First-principles data

We ran DFT (r2SCAN) on a (110)-oriented tetragonal Cu4S8Si5 surface [I-4] and found that its ionization energy is 5.5 eV.
When a (11-20)-oriented hexagonal beryllium polonide surface [P63mc] is calculated with DFT (r2SCAN), the ionization energy is 5.0 eV.
Measurements on SnO (P4/nmm) find an ionisation energy of 4.65 eV (film, p-type, measured in air, photoelectron spectroscopy in air). When a (010)-oriented orthorhombic tin monoxide surface [Pmn21] is calculated with r²SCAN+rVV10, the ionization energy is 5.2 eV.
When the (10-14) surface of Mg2SeS [R-3m] is calculated with DFT (r2SCAN), the ionization energy is 5.3 eV.
In the lab, ZrS2 (P-3m1) shows an ionisation energy of 6.9 eV (single crystal, (001) face, photoemission threshold). We ran r²SCAN+rVV10 on a (0001)-oriented trigonal zirconium disulfide surface [P-3m1] and found that its ionization energy is 6.8 eV.
When a (110)-oriented orthorhombic trifluorosulfonium tetrafluoroborate surface [I222] is calculated with r²SCAN+rVV10, the ionization energy is 9.4 eV.
When a (31-1)-oriented monoclinic HfO6Ti2 surface [P21/c] is calculated with DFT (r2SCAN), the ionization energy is 7.5 eV.
We ran DFT (r2SCAN) on a (010)-oriented surface of sillimanite (Al2O5Si) [Pnma] and found that its ionization energy is 8.2 eV.